Simulation summary

formula, space group, case, theory, remark, result, experiment
rhombohedral titanium vanadium telluride (Ti3VTe6), R-3, -, r2SCAN+rVV10, -, density of states within about 0.2 eV of the Fermi level 0.460 states/eV per atom; spin polarisation near the Fermi level 65.32 %; largest spin moment on one atom 2.513 μB, -
monoclinic NbMoRu2Co2 intermetallic, Cm, -1.5% biaxial strain in the (001) plane, DFT (r2SCAN), -, volume 13.2 Å³/atom, -
tetragonal Pt3Cu5 intermetallic, P4mm, -, hybrid DFT (HSE06), doubtful: it includes the strain energy of another functional's geometry, energy of formation -0.13 eV/atom, -
monoclinic In2AlPN4, Pm, on the lattice of In2AlBN4, DFT (LDA), -, calculated band gap 0.00 eV, -
orthorhombic Cu3AsS3Se, Aem2, -, vdW-DF2, doubtful: it includes the strain energy of another functional's geometry, energy of formation -0.21 eV/atom, -
Ge2N2O, Cmc21, +1% uniaxial strain along [010], DFT (LDA), -, volume 13.4 Å³/atom, unstrained Ge2N2O (Cmc21): volume 13.68 Å³/atom (diffraction)
trigonal zinc hexafluorogermanate, P-31c, -, SevenNet-0 (machine-learned potential), -, energy of formation -2.35 eV/atom, -
orthorhombic Ti3TaNb2GeSi2, Ima2, -, DFT (r2SCAN), -, density 7.375 g/cm³; mean distance to the nearest neighbour 2.589 Å; lattice constant a 7.106 Å; lattice constant b 11.86 Å; lattice constant c 6.833 Å, -
tetragonal barium cobalt sodium nitride (Ba2CoNaN), P4/mmm, -, hybrid DFT (HSE06), -, elastic constant C33 200.7 GPa; elastic constant C44 17.00 GPa; Poisson's ratio (Hill average) 0.271; longitudinal speed of sound in a polycrystal 3.948 km/s; transverse speed of sound in a polycrystal 2.211 km/s; elastic Debye temperature 250.7 K, -
rhombohedral hafnium titanium chromium nitride (HfTi2Cr2N5), R3m, -1.2% biaxial strain in the (10-10) plane, PBEsol+DMFT, -, largest lasting moment of a d shell in the paramagnet 2.180 μB; largest instantaneous moment of a d shell 2.612 μB, -
hexagonal lanthanum nickel antimonide (LaNiSb), P63/mmc, +3.6% biaxial strain in the (10-10) plane, DFT-PBEsol, -, volume 23.7 Å³/atom, -
BaLi2GeS4, I-42m, -, PET-OMAD-S (machine-learned potential), -, energy of formation -1.29 eV/atom, -
GdAgOTe, P4/nmm, -, DFT (r2SCAN), -, elastic constant C44 29.97 GPa; largest spin moment on one atom 6.926 μB; Poisson's ratio (Hill average) 0.289; longitudinal speed of sound in a polycrystal 3.899 km/s; transverse speed of sound in a polycrystal 2.126 km/s; elastic Debye temperature 256.6 K, -
hexagonal HfCo7 intermetallic, P-6m2, -, BLYP, -, density of states within about 0.2 eV of the Fermi level 1.144 states/eV per atom; spin polarisation near the Fermi level -56.86 %; largest spin moment on one atom 1.463 μB, -
orthorhombic Mg5OSe4, Immm, -, DFT (r2SCAN), -, mean electron mass 0.22 m_e, -
SrPb5Te6, C2/m, -3% biaxial strain in the (001) plane, MACE-MPA-0 (machine-learned potential), -, "energy relative to the unstrained cell 10.73 meV/atom; mean in-plane stress, positive in tension -1.621 GPa", -